First-principles data

At the r2SCAN+D3(BJ)-ATM level, C$_{12}$H$_{12}$N$_{2}$Te$_{2}$ in P$\bar{1}$ (pressure: 6 GPa) (remark: doubtful: the cell isn't fully relaxed) shows a volume of 9.0 Å³/atom. In experiments on C12H12N2Te2 (P-1) at ambient pressure, the volume is 11.63 Å³/atom (93 K, diffraction). According to PET-OMat-S (machine-learned potential), the Ba-Cu-Au-Bi compound Ba$_{4}$CuAuBi$_{2}$ in P4/mmm has a volume of 37.2 Å³/atom. According to SevenNet-l3i5 (machine-learned potential), the Sc-Fe-Co-Al compound Sc$_{2}$Fe$_{2}$CoAl in C2/m (+1% equibiaxial strain in (100)) has a volume of 14.8 Å³/atom. At the GGA-PBEsol level, Na$_{3}$Ba$_{3}$Sb$_{2}$Bi in P$\bar{6}$2m shows a volume of 34.8 Å³/atom. At the GGA-PBEsol level, PbB$_{2}$HfO$_{6}$ in R$\bar{3}$ shows a volume of 12.1 Å³/atom. At the GGA-PBEsol level, AlB$_{4}$N$_{5}$ in Imm2 shows a volume of 6.7 Å³/atom. At the HSE level, SrAgZn in P-62m shows a volume of 25.8 Å³/atom. According to AM05, the Ag-Au-Sn compound AgAuSn in F$\bar{4}$3m has a volume of 21.7 Å³/atom. At the GGA-PBEsol level, ordered LaPd$_{2}$As$_{1.5}$Sb$_{0.5}$ in P$\bar{4}$m2 shows a volume of 19.9 Å³/atom. According to HSE, beta-cristobalite SiO$_{2}$ in I$\bar{4}$2d (-1.2% equibiaxial strain in (100)) has a volume of 15.1 Å³/atom. Experiment gives unstrained SiO2 (P3221) a volume of 12.57 Å³/atom (diffraction). At the GGA-PBEsol level, Cu$_{4}$ScInAl$_{2}$S$_{4}$Se$_{4}$ in C2 (+2% equibiaxial strain in (100)) shows a volume of 21.2 Å³/atom. At the r²SCAN level, Sr2Sc2O5 in C2/m shows a volume of 14.8 Å³/atom. At the r²SCAN level, the Au-Pt compound Au$_{2}$Pt$_{7}$ in P$\bar{3}$1m shows a volume of 15.7 Å³/atom. According to PET-OMat-S (machine-learned potential), the Y-Pd compound YPd$_{2}$ in Fd$\bar{3}$m has a volume of 19.0 Å³/atom. According to r²SCAN, Hf$_{3}$Zr$_{2}$N$_{4}$ (hafnium zirconium nitride) in C2/m (-1.2% equibiaxial strain in (001)) has a volume of 12.8 Å³/atom. According to r²SCAN, the Ni-Pd-Zn compound Ni$_{5}$Pd$_{2}$Zn in I4/mmm has a volume of 12.0 Å³/atom. At the PET-OMat-S (machine-learned potential) level, ordered In$_{0.25}$Ga$_{0.375}$Al$_{0.375}$N in P3m1 shows a volume of 12.3 Å³/atom. At the GGA-PBEsol level, ordered HgS$_{0.75}$Te$_{0.25}$ in Pm (remark: doubtful) shows a volume of 27.5 Å³/atom. According to r²SCAN, the Pu-Au compound PuAu$_{5}$ in P6/mmm has a volume of 20.8 Å³/atom. At the HSE level, Mo3Te4 in R-3 (+1.6% biaxial strain in the (11-20) plane) shows a volume of 26.0 Å³/atom. Measurements on unstrained Mo3Te4 (R-3) find a volume of 24.94 Å³/atom (293 K, diffraction). At the r²SCAN level, Mo$_{4}$Cr$_{3}$WMn$_{4}$Si$_{4}$ in P$\bar{4}$3m shows a volume of 12.5 Å³/atom. At the PET-OMat-S+D3(BJ) (machine-learned potential) level, Kr in Fm$\bar{3}$m shows a volume of 51.9 Å³/atom. At the EAM (force field) level, the Ta-Ni-Pd compound Ta$_{2}$Ni$_{5}$Pd$_{5}$ in Pmmm (uniaxial strain ∥ [010]: -3%) shows a volume of 13.7 Å³/atom. According to GGA-PBEsol, ordered Zr$_{0.5}$Ti$_{0.5}$Pt$_{5}$P in I4/mmm has a volume of 15.3 Å³/atom. According to GGA-PBEsol, TiSn3S7Se in R3m has a volume of 22.7 Å³/atom. According to EAM (force field), L12 TaCo$_{3}$ in Pm$\bar{3}$m (uniaxial strain ∥ [111]: -3%) has a volume of 12.2 Å³/atom. As measured, unstrained TaCo3 (Pm-3m) has a volume of 12.36 Å³/atom (diffraction). According to SCAN+rVV10, ScTiSnN (scandium titanium tin nitride) in P$\bar{3}$m1 has a volume of 15.5 Å³/atom. According to GFN1-xTB (tight binding), Ga$_{5}$N$_{4}$Sb in R3m (+1% equibiaxial strain in (0001)) has a volume of 15.1 Å³/atom. At the GGA-PBEsol level, the Fe-Pt compound Fe$_{2}$Pt in P$\bar{3}$m1 shows a volume of 12.9 Å³/atom. At the r²SCAN level, GeSi$_{5}$ in P2/c (+2% equibiaxial strain in (001)) shows a volume of 21.1 Å³/atom. At the PET-OMAD-S (machine-learned potential) level, TiMoCN in R3m shows a volume of 9.8 Å³/atom. At the HSE level, Cs3RbOCl2 in Immm shows a volume of 39.7 Å³/atom.